Simulation summary

Formula & Symmetry & System & experiment & Method & Atomic volume [Å3/atom] \\
\hline
sodium hexachlorozirconate & R-3 & - & - & r²SCAN+D3(BJ) & 25.6 \\
ordered Sr$_{0.75}$Ba$_{0.25}$S & Cmmm & - & - & r2SCAN meta-GGA & 29.0 \\
La$_6$Sb$_2$Bi$_3$As & C2 & - & - & HSE06 hybrid DFT & 34.7 \\
Pb2HfO4 & P42/mbc & - & - & DFT (PBEsol) & 17.8 \\
Be$_4$Se$_3$O & P-43m & - & - & rSCAN & 14.1 \\
YAu$_2$As$_2$ & P-3m1 & - & - & HSE06 hybrid DFT & 21.4 \\
barium titanium sulfide & R-3c & - & BaTiS3 (P63/mmc): volume 22.92 Å³/atom (diffraction) & DFT (PBEsol) & 21.5 \\
Rh$_5$Cu & P4/mmm & at 4 GPa & - & DFT (PBEsol) & 13.0 \\